DFT results

compound	space group	system	functional	calculated smallest valence-to-conduction band gap at the same k-point [eV]	experiment
hexagonal HfC	P63mc, hexagonal	-	HSE06@PBE	1.334	-
Li2BeSiO4	C2221	-1.5% biaxial strain in the (001) plane, other dimensions held	PBE0@PBE	8.569	-
monoclinic InGa3O6	Cm, monoclinic	-	HSE06@PBE	3.488	In0.5Ga1.5O3 (alloy, monoclinic beta-Ga2O3 type (dominant), C2/m): band gap 4.55 eV (film)
trigonal W4S3Se4Te	P3m1, trigonal	2 GPa	LDA (VWN)	0.802	-